First-principles data

Compound	Symmetry	System	lab value	Method	Result
CuAu-type InGaAs<sub>2</sub>	-	-	-	DFT (PBEsol)	elastic constant C44 41.78 GPa; Poisson's ratio (Hill average) 0.277; Vickers hardness (empirical estimate) 4.828 GPa; longitudinal speed of sound in a polycrystal 4.358 km/s; transverse speed of sound in a polycrystal 2.419 km/s; elastic Debye temperature 272.9 K
Hf2 N4 Si1	Cc	-	-	HSE06@PBE	computed band gap 3.52 eV
In1 P1 S4	I-4	+1.5% biaxial (100) strain at constant perpendicular cell length	unstrained In1 P1 S4 (I-4): band gap 3.44 eV	GLLB-SC	computed band gap 4.13 eV
As1 B2 Ga2 N3	Pmm2	under an applied pressure of 2 GPa	-	HSE06@PBE	computed smallest direct gap 1.530 eV
Ge1 Pb3 Se4	-	2D form	-	DFT-LDA	computed smallest direct gap 0.907 eV
Hf2 O8 Si1 Zr1	Pmm2	keeping the Hf<sub>2</sub>ZrTiO<sub>8</sub> lattice	-	GW (G0W0@PBE)	computed smallest direct gap 2.634 eV
Hf2Ti2CN3	Cm	+1.6% biaxial strain in the (001) plane, other dimensions held	-	r2SCAN meta-GGA	mean distance to the nearest neighbour 2.198 Å; shortest distance from N to its first shell of neighbours 2.197 Å; longest distance from N to its first shell of neighbours 2.275 Å
Al1 Ga1 In1 Sb3	P3m1	uniaxially strained by +2% along [1-100]	-	DFT (PBEsol)	mean transverse strain -0.545 %